Computed values

compound & space group & case & lab value & theory & remark & result \\
\hline
1T-CrTe2 & P-3m1 & - & saturation moment per atom = 0.7 μB (magnetisation) & LDA & - & magnetic moment 0.81 μB/atom \\
ZnSn$_3$Te$_4$ & Pm$\bar{3}$m & - & - & GGA-PBEsol & - & formation energy -0.22 eV/atom \\
stage-1 LiC$_6$(10$\bar{1}$0) & - & 11.2 Å film & - & GGA-PBEsol & - & density of states within about 0.2 eV of the Fermi level 0.280 states/eV per atom \\
PdTaNbS6 & - & neutral S vacancy (site 5 of 6) in a sheet, 27-atom cell & - & GGA-PBE & doubtful & work function 5.32 eV \\
TiNbSi2 & Cmmm & - & - & LDA & - & density of states within about 0.2 eV of the Fermi level 0.551 states/eV per atom; mean Fermi velocity 4.172 10⁵ m/s \\
PbSi$_4$C$_5$ & R3m & neutral lead self-interstitial ($\mathrm{Pb_{i}}$), 30-atom cell & - & GGA-PBE & - & largest shift of a host atom 1.540 Å \\
NiZnAs$_2$Te$_2$ & Pmn2$_1$ & - & - & PET-OMat-S (machine-learned potential) & doubtful: it relaxed to a cell whose proportions differ from the given one's by over 8% & volume 26.1 Å³/atom \\
Ga$_4$Se$_3$S & Cm & two-dimensional (2D) nanosheet, 2 layers & - & PET-OMat-S+D3(BJ) (machine-learned potential) & - & cleavage energy 0.31 J/m2 \\